First-principles data

r2SCAN gives a (110) slab of cubic IrPbNaH6 (F-43m) (7.8 Å film) a computed Eg^dir of 2.269 eV. TPSS predicts that GaSe2 (P-1) has a computed Eg^dir of 0.563 eV. r2SCAN predicts that a (11-20) slab of trigonal Ag2SrSeTe (P3m1) (9.0 Å film) has a computed Eg^dir of 1.400 eV. SG4 predicts that a (100) slab of γ-tellurium dioxide (6.4 Å film) has a computed Eg^dir of 2.632 eV. In the lab, bulk TeO2 (alpha-TeO2 (paratellurite), P41212) shows a smallest direct gap of 3.79 eV (powder, diffuse reflectance spectroscopy). HSE06 gives a (010) slab of monoclinic ordered Hg0.5Zn0.5Se (Cm) (8.3 Å film) a computed Eg^dir of 1.872 eV. LDA predicts that the (10-11) surface of ilmenite-type ZnGeO3 (R-3) (16.5 Å film) has a computed Eg^dir of 1.797 eV. r2SCAN gives tetragonal CdAgCsTe2 (I-4m2) a computed Eg^dir of 1.406 eV. sX-LDA predicts that a (010) slab of monoclinic Tl3AgTe2 (P21/c) (11.1 Å film) (remark: doubtful: differences from other cells or methods may come from unequal k-meshes, smearings or other settings) has a computed Eg^dir of 1.085 eV. HSE06 gives CsAuS (Cmcm) a computed Eg^dir of 2.930 eV. HSEsol gives a (100) slab of orthorhombic Cd3Mg2STe4 (Imm2) (9.0 Å film) a computed Eg^dir of 2.675 eV. HSE06 predicts that the (11-20) surface of InBP2 (R3m) (9.1 Å film) has a computed Eg^dir of 1.342 eV. HSE06 predicts that the (010) surface of K2CdO2 (Pbcn) (6.1 Å film) (remark: doubtful: the cells may differ in a second way, such as a distortion that only some of them made, so their differences needn't come from the stated change) has a computed Eg^dir of 1.550 eV. HISS gives a (100) slab of monoclinic LaBS3 (P21/m) (10.0 Å film) a computed Eg^dir of 3.138 eV. As measured, bulk LaBS3 (Pna21) has a band gap of 2.9 eV (powder, diffuse reflectance). MGGAC gives rhombohedral Ag2TeCl6 (R-3) a computed Eg^dir of 2.845 eV. HSE06+D3 predicts that a two-dimensional structure of monoclinic ScSbSe3 (P21/m) (2 layers) has a computed Eg^dir of 1.616 eV. HSE06 gives a (11-20) slab of trigonal Ga4NP3 (P3m1) (7.4 Å film) a computed Eg^dir of 2.289 eV.